Calculated properties

| Formula | Symmetry | Case | Theory | Remark | Result | experimental value |
|---|---|---|---|---|---|---|
| NaCl-type rubidium iodide | - | using the r2SCAN-rVV10 relaxed structure | QSGW | - | calculated energy band gap 7.4 eV | band gap = 6.1 eV (rocksalt) |
| NbIr | P4/mmm | - | HSE06+D3 | - | bulk modulus B 317 GPa | bulk modulus = 301 GPa (CuAu type) |
| skutterudite iridium triarsenide | - | - | vdW-DF3-opt2 | - | V/N 20 Å³/atom | volume = 18.97 Å³/atom (diffraction) |
| MnP-type cobalt monophosphide | - | - | r²SCAN+D3 | - | V/N 11 Å³/atom | volume = 11.66 Å³/atom (diffraction) |
| α-boron suboxide | - | - | vdW-DF2 | - | effective isotropic shear modulus μ 209 GPa; isotropic Young's modulus 475 GPa; ν (polycrystalline) 0.138; C11 573 GPa; C12 106 GPa; C13 45.6 GPa | shear modulus = 204 GPa, Young's modulus = 470 GPa (ceramic, 298 K, with <1% boron, extrapolated to zero porosity) |
| ZnCr2Se4 | Fd-3m | - | PBE0 | - | site-resolved spin magnetic moment of Cr 2.99 μB | ordered moment = 3 μB (for Cr, 4.2 K) |
| NaCrSi2O6 | C2/c | - | optB86b-vdW | in its own antiferromagnetic order | net magnetization 0.0 μB/atom | - |
| Rh3Ti | Pm-3m | - | RPBE | - | V/N 15 Å³/atom | volume = 13.96 Å³/atom (diffraction) |
| BaNd2Ti3O10 | P21/m | - | r²SCANh | it relaxed far from the starting structure; of the electrons alone, at long wavelengths | optical index n 2.15; optical anisotropy Δn 0.0698 | - |
| Heusler MnCo2Si | - | - | optB86b-vdW | - | unit cell dimension a 5.597 Å | a = 5.645 Å |
| GaVNi2 | Fm-3m | - | rVV10 | - | V/N 12 Å³/atom | volume = 12.23 Å³/atom (diffraction) |
| orthorhombic barium bromide | Pnma | - | PET-MAD (a learned potential that was trained on r²SCAN), at its own relaxed structure and not DFT's | - | V/N 34 Å³/atom | volume = 33.90 Å³/atom (diffraction) |
| Ca2N | R-3m | - | RPBE | - | V/N 25 Å³/atom | volume = 24.02 Å³/atom (298 K, diffraction) |
| pyrite-type ruthenium disulfide | Pa-3 | - | LDA | - | formation energy -0.8 eV atom⁻¹ | formation enthalpy = -205.9 kJ/mol (298 K) |
| perite (BiPbO2Cl) | - | - | HSE06+D3 | - | formation energy -1.3 eV atom⁻¹ | - |
| weissbergite (thallium antimony sulfide) | - | - | revPBE+D3 | D3 may have made this false | high-frequency relative permittivity 9.35 | electronic permittivity = 10.732 (300 K, refractive index dispersion) |
| V6O13 (hexavanadium tridecaoxide) | C2/m | - | HSE06+D3 | - | net magnetization 0.2 μB/atom | - |
| CuFeS2 | I-42d | - | r²SCAN+rVV10 | - | unit cell dimension a 5.242 Å; unit-cell parameter c 10.348 Å | a = 5.29 Å (chalcopyrite, 298 K) |
| kagome metal Bi5Ti3Cs | - | - | HSEsol | - | formation energy -0.4 eV atom⁻¹ | - |
| B3 aluminum phosphide | - | - | PBEsol | - | formation energy -0.6 eV atom⁻¹ | formation enthalpy = -164.4 kJ/mol, or -0.8519 eV/atom (zincblende, 298.15 K) |
| pyrite-type MnTe2 | Pa-3 | - | PBE+U | in its own antiferromagnetic order | net magnetization 0.0 μB/atom | - |
| InSmBa2Se5 | Cmc21 | - | HSE06+D3 | - | formation energy -1.9 eV atom⁻¹ | - |
| L12 Pd3Fe | Pm-3m | - | PET-OMat (a learned potential that was trained on PBE), at its own relaxed structure and not DFT's | - | formation energy -0.1 eV atom⁻¹ | formation enthalpy = -63.99 kJ/mol (high-temperature direct synthesis calorimetry) |
| C14 Laves phase Fe2Nb | - | - | MS2 | - | unit cell dimension a 4.778 Å; unit-cell parameter c 7.852 Å | a = 4.834, c = 7.88 Å (hexagonal) |